First-principles data

Q: What does r2SCAN give for HgTaO3 [I4122]?
A: The lattice thermal conductivity along the a axis at 300 K from the Boltzmann transport equation with r2SCAN is 2.54 W/m·K, the b-axis κ_l at T = 300 K obtained by solving the BTE with the r²SCAN functional is 2.54 W/m·K, the c-axis lattice thermal conductivity at 300 K from the Boltzmann transport equation with r2SCAN is 2.11 W/m·K, the phonon mean-free-path at a normalised accumulated thermal conductivity of 0.5 at 300 K (Peierls–Boltzmann equation, r²SCAN) is 7.2 nm, the Tr(κ_L)/3 of the isotopically pure material at 300 K (BTE, r2SCAN functional) is 2.40 W/m·K and the four-phonon contribution to the total scattering rate of heat-carrying phonons at 300 K (BTE, r2SCAN) is 9.7 %.

Task: estimate the r2SCAN result for scheelite lutetium vanadate.
Answer: lattice thermal conductivity along the a axis at 300 K from the Boltzmann transport equation with r2SCAN 6.74 W/m·K, b-axis κ_l at T = 300 K obtained by solving the BTE with the r²SCAN functional 6.74 W/m·K, c-axis lattice thermal conductivity at 300 K from the Boltzmann transport equation with r2SCAN 5.43 W/m·K, phonon mean-free-path at a normalised accumulated thermal conductivity of 0.5 at 300 K (Peierls–Boltzmann equation, r²SCAN) 34.3 nm, Tr(κ_L)/3 of the isotopically pure material at 300 K (BTE, r2SCAN functional) 6.31 W/m·K and four-phonon contribution to the total scattering rate of heat-carrying phonons at 300 K (BTE, r2SCAN) 2.7 %
Experimentally, LuVO4 (I41/amd) has a thermal conductivity of 7.5 W/(m K) (single crystal, along a, undoped, approximate literature average) and a thermal conductivity of 8 W/(m K) (single crystal, along c, undoped, approximate literature average).

Q: What does r2SCAN give for ordered GaAs0.75P0.25 [P-43m, no. 215]?
A: The lattice thermal conductivity along the a axis at 300 K from the Boltzmann transport equation with r2SCAN is 38.24 W/m·K, the b-axis κ_l at T = 300 K obtained by solving the BTE with the r²SCAN functional is 38.24 W/m·K, the c-axis lattice thermal conductivity at 300 K from the Boltzmann transport equation with r2SCAN is 38.24 W/m·K, the phonon mean-free-path at a normalised accumulated thermal conductivity of 0.5 at 300 K (Peierls–Boltzmann equation, r²SCAN) is 351.8 nm, the Tr(κ_L)/3 of the isotopically pure material at 300 K (BTE, r2SCAN functional) is 38.97 W/m·K and the four-phonon contribution to the total scattering rate of heat-carrying phonons at 300 K (BTE, r2SCAN) is 8.9 %.

Q: What does r2SCAN+rVV10 give for Mo2SiSe2S4 [P21/m, no. 11]?
A: The lattice thermal conductivity along the a axis at 300 K from the Boltzmann transport equation with r2SCAN is 1.35 W/m·K, the b-axis κ_l at T = 300 K obtained by solving the BTE with the r²SCAN functional is 52.27 W/m·K, the c-axis lattice thermal conductivity at 300 K from the Boltzmann transport equation with r2SCAN is 41.86 W/m·K, the phonon mean-free-path at a normalised accumulated thermal conductivity of 0.5 at 300 K (Peierls–Boltzmann equation, r²SCAN) is 100.3 nm, the Tr(κ_L)/3 of the isotopically pure material at 300 K (BTE, r2SCAN functional) is 34.60 W/m·K and the four-phonon contribution to the total scattering rate of heat-carrying phonons at 300 K (BTE, r2SCAN) is 2.2 %.

Task: estimate the r2SCAN+rVV10 result for BaSe3 [P-421m].
Answer: lattice thermal conductivity along the a axis at 300 K from the Boltzmann transport equation with r2SCAN 1.35 W/m·K, b-axis κ_l at T = 300 K obtained by solving the BTE with the r²SCAN functional 1.35 W/m·K, c-axis lattice thermal conductivity at 300 K from the Boltzmann transport equation with r2SCAN 1.28 W/m·K, phonon mean-free-path at a normalised accumulated thermal conductivity of 0.5 at 300 K (Peierls–Boltzmann equation, r²SCAN) 15.5 nm, Tr(κ_L)/3 of the isotopically pure material at 300 K (BTE, r2SCAN functional) 1.34 W/m·K and four-phonon contribution to the total scattering rate of heat-carrying phonons at 300 K (BTE, r2SCAN) 6.6 %
When it is measured, the thermal conductivity is 1.07 W/(m K) (polycrystal, 295 K, total thermal conductivity of a semiconductor).

Q: What does r2SCAN+rVV10 give for the bismuth scandium telluride BiScTe3 [R3m, no. 160]?
A: The lattice thermal conductivity along the a axis at 300 K from the Boltzmann transport equation with r2SCAN is 3.03 W/m·K, the b-axis κ_l at T = 300 K obtained by solving the BTE with the r²SCAN functional is 3.03 W/m·K, the c-axis lattice thermal conductivity at 300 K from the Boltzmann transport equation with r2SCAN is 0.98 W/m·K, the phonon mean-free-path at a normalised accumulated thermal conductivity of 0.5 at 300 K (Peierls–Boltzmann equation, r²SCAN) is 36.5 nm, the Tr(κ_L)/3 of the isotopically pure material at 300 K (BTE, r2SCAN functional) is 2.37 W/m·K and the four-phonon contribution to the total scattering rate of heat-carrying phonons at 300 K (BTE, r2SCAN) is 7.5 %.

Q: What does r2SCAN give for kesterite CZGS [I-4, no. 82]?
A: The lattice thermal conductivity along the a axis at 300 K from the Boltzmann transport equation with r2SCAN is 8.29 W/m·K, the b-axis κ_l at T = 300 K obtained by solving the BTE with the r²SCAN functional is 8.29 W/m·K, the c-axis lattice thermal conductivity at 300 K from the Boltzmann transport equation with r2SCAN is 8.15 W/m·K, the phonon mean-free-path at a normalised accumulated thermal conductivity of 0.5 at 300 K (Peierls–Boltzmann equation, r²SCAN) is 155.0 nm, the Tr(κ_L)/3 of the isotopically pure material at 300 K (BTE, r2SCAN functional) is 8.32 W/m·K and the four-phonon contribution to the total scattering rate of heat-carrying phonons at 300 K (BTE, r2SCAN) is 13.0 %.

Task: estimate the r2SCAN result for BaPbHf2B4O12 [R32, no. 155].
Answer: lattice thermal conductivity along the a axis at 300 K from the Boltzmann transport equation with r2SCAN 1.92 W/m·K, b-axis κ_l at T = 300 K obtained by solving the BTE with the r²SCAN functional 1.92 W/m·K, c-axis lattice thermal conductivity at 300 K from the Boltzmann transport equation with r2SCAN 1.61 W/m·K, phonon mean-free-path at a normalised accumulated thermal conductivity of 0.5 at 300 K (Peierls–Boltzmann equation, r²SCAN) 7.4 nm, Tr(κ_L)/3 of the isotopically pure material at 300 K (BTE, r2SCAN functional) 1.84 W/m·K and four-phonon contribution to the total scattering rate of heat-carrying phonons at 300 K (BTE, r2SCAN) 20.4 %

Q: What does r2SCAN give for InAlO3 [P63/mmc]?
A: The lattice thermal conductivity along the a axis at 300 K from the Boltzmann transport equation with r2SCAN is 30.14 W/m·K, the b-axis κ_l at T = 300 K obtained by solving the BTE with the r²SCAN functional is 30.14 W/m·K, the c-axis lattice thermal conductivity at 300 K from the Boltzmann transport equation with r2SCAN is 26.21 W/m·K, the phonon mean-free-path at a normalised accumulated thermal conductivity of 0.5 at 300 K (Peierls–Boltzmann equation, r²SCAN) is 103.1 nm, the Tr(κ_L)/3 of the isotopically pure material at 300 K (BTE, r2SCAN functional) is 28.88 W/m·K and the four-phonon contribution to the total scattering rate of heat-carrying phonons at 300 K (BTE, r2SCAN) is 2.8 %.

Q: What does r2SCAN give for CuAg2AsS4 [I-4, no. 82]?
A: The lattice thermal conductivity along the a axis at 300 K from the Boltzmann transport equation with r2SCAN is 0.50 W/m·K, the b-axis κ_l at T = 300 K obtained by solving the BTE with the r²SCAN functional is 0.50 W/m·K, the c-axis lattice thermal conductivity at 300 K from the Boltzmann transport equation with r2SCAN is 0.45 W/m·K, the phonon mean-free-path at a normalised accumulated thermal conductivity of 0.5 at 300 K (Peierls–Boltzmann equation, r²SCAN) is 3.3 nm, the Tr(κ_L)/3 of the isotopically pure material at 300 K (BTE, r2SCAN functional) is 0.48 W/m·K and the four-phonon contribution to the total scattering rate of heat-carrying phonons at 300 K (BTE, r2SCAN) is 35.0 %.

Q: What does r2SCAN give for MgCo2O4 (magnesium cobaltite) [Pnma, no. 62]?
A: The lattice thermal conductivity along the a axis at 300 K from the Boltzmann transport equation with r2SCAN is 6.77 W/m·K, the b-axis κ_l at T = 300 K obtained by solving the BTE with the r²SCAN functional is 26.25 W/m·K, the c-axis lattice thermal conductivity at 300 K from the Boltzmann transport equation with r2SCAN is 9.59 W/m·K, the phonon mean-free-path at a normalised accumulated thermal conductivity of 0.5 at 300 K (Peierls–Boltzmann equation, r²SCAN) is 24.1 nm, the Tr(κ_L)/3 of the isotopically pure material at 300 K (BTE, r2SCAN functional) is 14.39 W/m·K and the four-phonon contribution to the total scattering rate of heat-carrying phonons at 300 K (BTE, r2SCAN) is 8.9 %.

Q: What does r2SCAN give for beta-hafnium molybdate?
A: The lattice thermal conductivity along the a axis at 300 K from the Boltzmann transport equation with r2SCAN is 2.44 W/m·K, the b-axis κ_l at T = 300 K obtained by solving the BTE with the r²SCAN functional is 1.95 W/m·K, the c-axis lattice thermal conductivity at 300 K from the Boltzmann transport equation with r2SCAN is 2.61 W/m·K, the phonon mean-free-path at a normalised accumulated thermal conductivity of 0.5 at 300 K (Peierls–Boltzmann equation, r²SCAN) is 13.1 nm, the Tr(κ_L)/3 of the isotopically pure material at 300 K (BTE, r2SCAN functional) is 2.45 W/m·K and the four-phonon contribution to the total scattering rate of heat-carrying phonons at 300 K (BTE, r2SCAN) is 19.3 %.

Task: estimate the r2SCAN result for Rb2UWSb2O12 [P2].
Answer: lattice thermal conductivity along the a axis at 300 K from the Boltzmann transport equation with r2SCAN 3.24 W/m·K, b-axis κ_l at T = 300 K obtained by solving the BTE with the r²SCAN functional 2.89 W/m·K, c-axis lattice thermal conductivity at 300 K from the Boltzmann transport equation with r2SCAN 0.68 W/m·K, phonon mean-free-path at a normalised accumulated thermal conductivity of 0.5 at 300 K (Peierls–Boltzmann equation, r²SCAN) 13.4 nm, Tr(κ_L)/3 of the isotopically pure material at 300 K (BTE, r2SCAN functional) 2.27 W/m·K and four-phonon contribution to the total scattering rate of heat-carrying phonons at 300 K (BTE, r2SCAN) 11.0 %

Task: estimate the r2SCAN+rVV10 result for AlGa3Au3CuTe8 [P2, no. 3].
Answer: lattice thermal conductivity along the a axis at 300 K from the Boltzmann transport equation with r2SCAN 0.25 W/m·K, b-axis κ_l at T = 300 K obtained by solving the BTE with the r²SCAN functional 0.92 W/m·K, c-axis lattice thermal conductivity at 300 K from the Boltzmann transport equation with r2SCAN 0.72 W/m·K, phonon mean-free-path at a normalised accumulated thermal conductivity of 0.5 at 300 K (Peierls–Boltzmann equation, r²SCAN) 13.3 nm, Tr(κ_L)/3 of the isotopically pure material at 300 K (BTE, r2SCAN functional) 0.64 W/m·K and four-phonon contribution to the total scattering rate of heat-carrying phonons at 300 K (BTE, r2SCAN) 25.2 %

Q: What does r2SCAN+rVV10 give for Al4SbAs3 [P-43m]?
A: The lattice thermal conductivity along the a axis at 300 K from the Boltzmann transport equation with r2SCAN is 52.69 W/m·K, the b-axis κ_l at T = 300 K obtained by solving the BTE with the r²SCAN functional is 52.69 W/m·K, the c-axis lattice thermal conductivity at 300 K from the Boltzmann transport equation with r2SCAN is 52.69 W/m·K, the phonon mean-free-path at a normalised accumulated thermal conductivity of 0.5 at 300 K (Peierls–Boltzmann equation, r²SCAN) is 371.5 nm, the Tr(κ_L)/3 of the isotopically pure material at 300 K (BTE, r2SCAN functional) is 53.57 W/m·K and the four-phonon contribution to the total scattering rate of heat-carrying phonons at 300 K (BTE, r2SCAN) is 16.6 %.

Task: estimate the r2SCAN result for ordered Ga0.25Al0.75As [R3m, no. 160].
Answer: lattice thermal conductivity along the a axis at 300 K from the Boltzmann transport equation with r2SCAN 53.23 W/m·K, b-axis κ_l at T = 300 K obtained by solving the BTE with the r²SCAN functional 53.23 W/m·K, c-axis lattice thermal conductivity at 300 K from the Boltzmann transport equation with r2SCAN 34.23 W/m·K, phonon mean-free-path at a normalised accumulated thermal conductivity of 0.5 at 300 K (Peierls–Boltzmann equation, r²SCAN) 198.9 nm, Tr(κ_L)/3 of the isotopically pure material at 300 K (BTE, r2SCAN functional) 47.39 W/m·K and four-phonon contribution to the total scattering rate of heat-carrying phonons at 300 K (BTE, r2SCAN) 12.5 %

Task: estimate the r2SCAN result for the barium calcium iron nitride BaCaFeN2 [C2/m, no. 12] (remark: without scattering by spins).
Answer: lattice thermal conductivity along the a axis at 300 K from the Boltzmann transport equation with r2SCAN 7.49 W/m·K, b-axis κ_l at T = 300 K obtained by solving the BTE with the r²SCAN functional 6.32 W/m·K, c-axis lattice thermal conductivity at 300 K from the Boltzmann transport equation with r2SCAN 5.67 W/m·K, Tr(κ_L)/3 of the isotopically pure material at 300 K (BTE, r2SCAN functional) 6.24 W/m·K and lattice contribution to the thermal conductivity at 300 K, maximized over direction (Boltzmann equation, r2SCAN functional) 7.52 W/m·K

Q: What does r2SCAN give for BaMn2As2 [I4/mmm] (remark: without scattering by spins)?
A: The lattice thermal conductivity along the a axis at 300 K from the Boltzmann transport equation with r2SCAN is 4.81 W/m·K, the b-axis κ_l at T = 300 K obtained by solving the BTE with the r²SCAN functional is 4.81 W/m·K, the c-axis lattice thermal conductivity at 300 K from the Boltzmann transport equation with r2SCAN is 2.59 W/m·K, the Tr(κ_L)/3 of the isotopically pure material at 300 K (BTE, r2SCAN functional) is 4.08 W/m·K and the lattice contribution to the thermal conductivity at 300 K, maximized over direction (Boltzmann equation, r2SCAN functional) is 4.81 W/m·K.

Task: estimate the r2SCAN result for CuB3SeS3 [C2/m, no. 12].
Answer: lattice thermal conductivity along the a axis at 300 K from the Boltzmann transport equation with r2SCAN 1.57 W/m·K, b-axis κ_l at T = 300 K obtained by solving the BTE with the r²SCAN functional 5.57 W/m·K, c-axis lattice thermal conductivity at 300 K from the Boltzmann transport equation with r2SCAN 2.36 W/m·K, phonon mean-free-path at a normalised accumulated thermal conductivity of 0.5 at 300 K (Peierls–Boltzmann equation, r²SCAN) 12.4 nm, Tr(κ_L)/3 of the isotopically pure material at 300 K (BTE, r2SCAN functional) 3.31 W/m·K and four-phonon contribution to the total scattering rate of heat-carrying phonons at 300 K (BTE, r2SCAN) 16.9 %

Q: What does r2SCAN give for CrN2 (chromium dinitride) [P63/mmc, no. 194]?
A: The lattice thermal conductivity along the a axis at 300 K from the Boltzmann transport equation with r2SCAN is 165.84 W/m·K, the b-axis κ_l at T = 300 K obtained by solving the BTE with the r²SCAN functional is 165.84 W/m·K, the c-axis lattice thermal conductivity at 300 K from the Boltzmann transport equation with r2SCAN is 203.99 W/m·K, the phonon mean-free-path at a normalised accumulated thermal conductivity of 0.5 at 300 K (Peierls–Boltzmann equation, r²SCAN) is 141.6 nm, the Tr(κ_L)/3 of the isotopically pure material at 300 K (BTE, r2SCAN functional) is 191.32 W/m·K and the four-phonon contribution to the total scattering rate of heat-carrying phonons at 300 K (BTE, r2SCAN) is 0.8 %.

Task: estimate the r2SCAN+rVV10 result for CdCs2GeTe4 [I-42m, no. 121].
Answer: lattice thermal conductivity along the a axis at 300 K from the Boltzmann transport equation with r2SCAN 0.66 W/m·K, b-axis κ_l at T = 300 K obtained by solving the BTE with the r²SCAN functional 0.66 W/m·K, c-axis lattice thermal conductivity at 300 K from the Boltzmann transport equation with r2SCAN 1.34 W/m·K, phonon mean-free-path at a normalised accumulated thermal conductivity of 0.5 at 300 K (Peierls–Boltzmann equation, r²SCAN) 12.5 nm, Tr(κ_L)/3 of the isotopically pure material at 300 K (BTE, r2SCAN functional) 0.90 W/m·K and four-phonon contribution to the total scattering rate of heat-carrying phonons at 300 K (BTE, r2SCAN) 10.2 %

Q: What does r2SCAN+rVV10 give for Bi2SeS2 [R3m, no. 160]?
A: The lattice thermal conductivity along the a axis at 300 K from the Boltzmann transport equation with r2SCAN is 2.88 W/m·K, the b-axis κ_l at T = 300 K obtained by solving the BTE with the r²SCAN functional is 2.88 W/m·K, the c-axis lattice thermal conductivity at 300 K from the Boltzmann transport equation with r2SCAN is 0.91 W/m·K, the phonon mean-free-path at a normalised accumulated thermal conductivity of 0.5 at 300 K (Peierls–Boltzmann equation, r²SCAN) is 42.3 nm, the Tr(κ_L)/3 of the isotopically pure material at 300 K (BTE, r2SCAN functional) is 2.23 W/m·K and the four-phonon contribution to the total scattering rate of heat-carrying phonons at 300 K (BTE, r2SCAN) is 6.8 %.
Experiment gives Bi2SeS2 (Pnma) a thermal conductivity of 0.72 W/(m K) (polycrystal, 98% dense, 295 K, less the electrons' part, laser flash).

Task: estimate the r2SCAN result for garnet Sm3Li3Te2O12.
Answer: lattice thermal conductivity along the a axis at 300 K from the Boltzmann transport equation with r2SCAN 6.30 W/m·K, b-axis κ_l at T = 300 K obtained by solving the BTE with the r²SCAN functional 6.30 W/m·K, c-axis lattice thermal conductivity at 300 K from the Boltzmann transport equation with r2SCAN 6.30 W/m·K, phonon mean-free-path at a normalised accumulated thermal conductivity of 0.5 at 300 K (Peierls–Boltzmann equation, r²SCAN) 138.8 nm, Tr(κ_L)/3 of the isotopically pure material at 300 K (BTE, r2SCAN functional) 6.86 W/m·K and four-phonon contribution to the total scattering rate of heat-carrying phonons at 300 K (BTE, r2SCAN) 3.2 %

Q: What does r2SCAN give for CdP2 [Pna21]?
A: The lattice thermal conductivity along the a axis at 300 K from the Boltzmann transport equation with r2SCAN is 8.90 W/m·K, the b-axis κ_l at T = 300 K obtained by solving the BTE with the r²SCAN functional is 8.75 W/m·K, the c-axis lattice thermal conductivity at 300 K from the Boltzmann transport equation with r2SCAN is 10.04 W/m·K, the phonon mean-free-path at a normalised accumulated thermal conductivity of 0.5 at 300 K (Peierls–Boltzmann equation, r²SCAN) is 337.7 nm, the Tr(κ_L)/3 of the isotopically pure material at 300 K (BTE, r2SCAN functional) is 9.41 W/m·K and the four-phonon contribution to the total scattering rate of heat-carrying phonons at 300 K (BTE, r2SCAN) is 8.8 %.
In experiments on CdP2 (P43212), the thermal conductivity is 15 W/(m K) (single crystal, 300 K).